{"compound": "Co1 Mg1 Mo1", "space_group": "P4mm", "method": "r2SCAN", "remark": "the magnetic order is undecided", "highest magnetic moment on any atom [Bohr magnetons]": 2.06, "saturation magnetic polarisation Js [T]": 0.34, "abs((N_↑ − N_↓)/(N_↑ + N_↓)) at EF [%]": 28, "energy of the lowest non-ferromagnetic order relative to the ferromagnetic state [meV per magnetic atom]": -3}
{"compound": "Fe1 O6 Sc2 Y1", "space_group": "P-1", "method": "r2SCAN+U", "highest magnetic moment on any atom [Bohr magnetons]": 4.04, "saturation magnetic polarisation Js [T]": 0.00, "energy of the lowest non-ferromagnetic order relative to the ferromagnetic state [meV per magnetic atom]": -4}
{"compound": "C3 Hf2 Mn4 Zn3", "space_group": "C2/c", "method": "r2SCAN", "highest magnetic moment on any atom [Bohr magnetons]": 2.63, "saturation magnetic polarisation Js [T]": 0.00, "abs((N_↑ − N_↓)/(N_↑ + N_↓)) at EF [%]": 0.00, "energy of the lowest non-ferromagnetic order relative to the ferromagnetic state [meV per magnetic atom]": -42}
{"compound": "FeO", "space_group": "C2/c", "method": "r2SCAN+U", "highest magnetic moment on any atom [Bohr magnetons]": 3.39, "saturation magnetic polarisation Js [T]": 0.00, "energy of the lowest non-ferromagnetic order relative to the ferromagnetic state [meV per magnetic atom]": -54, "experiment": "FeO (Fm-3m): ordered moment = 4.03 μB (for Fe, for the composition Fe₀.₉₉O, at 8 K, by neutron diffraction, on a powder)"}
{"compound": "Ca1 F6 Mn2", "space_group": "Ccce", "method": "r2SCAN+U", "highest magnetic moment on any atom [Bohr magnetons]": 4.23, "saturation magnetic polarisation Js [T]": 0.00, "energy of the lowest non-ferromagnetic order relative to the ferromagnetic state [meV per magnetic atom]": -5}
{"compound": "Al24 Mn1 Ti7", "space_group": "P4/mmm", "method": "r2SCAN", "remark": "the magnetic order is undecided", "highest magnetic moment on any atom [Bohr magnetons]": 2.83, "saturation magnetic polarisation Js [T]": 0.05, "abs((N_↑ − N_↓)/(N_↑ + N_↓)) at EF [%]": 6, "energy of the lowest non-ferromagnetic order relative to the ferromagnetic state [meV per magnetic atom]": 0.0}
{"compound": "Cr2 F9 In1 O3 W2", "space_group": "R32", "method": "r2SCAN+U", "highest magnetic moment on any atom [Bohr magnetons]": 2.35, "saturation magnetic polarisation Js [T]": 0.00, "energy of the lowest non-ferromagnetic order relative to the ferromagnetic state [meV per magnetic atom]": -26}
{"compound": "Fe2(P2O7)Cl2", "space_group": "P-3", "method": "r2SCAN", "highest magnetic moment on any atom [Bohr magnetons]": 3.73, "saturation magnetic polarisation Js [T]": 0.00, "energy of the lowest non-ferromagnetic order relative to the ferromagnetic state [meV per magnetic atom]": -9}
{"compound": "Cr1 O7 Pt2", "space_group": "Pm", "method": "r2SCAN+rVV10", "remark": "the magnetic order is undecided", "highest magnetic moment on any atom [Bohr magnetons]": 1.79, "saturation magnetic polarisation Js [T]": 0.03, "abs((N_↑ − N_↓)/(N_↑ + N_↓)) at EF [%]": 8, "energy of the lowest non-ferromagnetic order relative to the ferromagnetic state [meV per magnetic atom]": -3}
{"compound": "cupric oxide", "space_group": "C2/c", "method": "HSE06", "highest magnetic moment on any atom [Bohr magnetons]": 0.71, "saturation magnetic polarisation Js [T]": 0.00, "energy of the lowest non-ferromagnetic order relative to the ferromagnetic state [meV per magnetic atom]": -36, "experiment": "CuO (monoclinic, C2/c): ordered moment = 0.6 μB (for Cu)"}
{"compound": "Ag1 Sb2 Ta1 Te6", "space_group": "P-1", "method": "r2SCAN+rVV10", "highest magnetic moment on any atom [Bohr magnetons]": 0.31, "saturation magnetic polarisation Js [T]": 0.00, "abs((N_↑ − N_↓)/(N_↑ + N_↓)) at EF [%]": 0.00}
{"compound": "Bi2 Ir1 Te6 V1", "space_group": "R3", "method": "r2SCAN+rVV10", "highest magnetic moment on any atom [Bohr magnetons]": 2.15, "saturation magnetic polarisation Js [T]": 0.08, "abs((N_↑ − N_↓)/(N_↑ + N_↓)) at EF [%]": 98, "energy of the lowest non-ferromagnetic order relative to the ferromagnetic state [meV per magnetic atom]": 55}